| crystal | space group | system | method | remark | highest Γ-point phonon frequency [1/cm] | experiment |
|---|---|---|---|---|---|---|
| cubic CaNbO3 | - | - | PBE | without LO-TO splitting | 625 | - |
| monoclinic SnAl6 | C2/m | - | PET-OMat-S (machine-learned potential) | without LO-TO splitting | 324 | - |
| tetragonal Ti4Co5Pt | P4/mmm | - | SevenNet-l3i5 (machine-learned potential) | without LO-TO splitting | 242 | - |
| Sc3Ga2N5 | I4/mmm | - | r²SCAN | without LO-TO splitting | 725 | - |
| orthorhombic Pb2CGe | Pmn2_1 | - | MACE-MPA-0 (machine-learned potential) | without LO-TO splitting | 398 | - |
| hexagonal KTiPBr2 | P-6m2 | - | PET-MAD-S 1.6 (machine-learned potential) | without LO-TO splitting | 343 | - |
| tetragonal ordered Si0.5Ge0.25Sn0.25 | P-4m2 | -1% uniaxial strain along [001] | GFN1-xTB (tight binding) | without LO-TO splitting | 352 | - |
| Al2AsSb | P3m1 | +3% uniaxial strain along [1-100] | PBE | without LO-TO splitting | 334 | - |
| cubic MgMn | Pm-3m | on the lattice of LiMg | AM05 | without LO-TO splitting | 232 | - |
| cubic BaTiO3 | Pm-3m | - | PBEsol | without LO-TO splitting | 467 | BaTiO3 (tetragonal perovskite, P4mm): highest zone-centre phonon 520 cm⁻¹ (powder, 300 K, Raman spectroscopy) |
| VGe2 | I4/mmm | at 3 GPa | PET-OMAD-S (machine-learned potential) | without LO-TO splitting | 250 | - |
| rhombohedral potassium hexafluoroarsenate | R-3 | -1.5% uniaxial strain along [11-20] | PBE | without LO-TO splitting | 642 | unstrained KAsF6 (R-3): highest zone-centre phonon 703 cm⁻¹ (powder, infrared absorption) |
| hexagonal silver nickelate | P6_3/mmc | - | PBE | without LO-TO splitting | 552 | - |
| trigonal SrMg2CO | P3m1 | - | PBE+D3 | without LO-TO splitting | 497 | - |
| trigonal ordered W0.5Mo0.5SeTe | P3m1 | -2.4% uniaxial strain along [1-100], other dimensions held | PBE+D3(BJ) | without LO-TO splitting | 324 | - |
| hexagonal zinc(II) sulfide | - | - | revPBE+D3(BJ) | without LO-TO splitting | 349 | ZnS (F-43m): highest zone-centre phonon 277 cm⁻¹ (Raman scattering at room temperature) |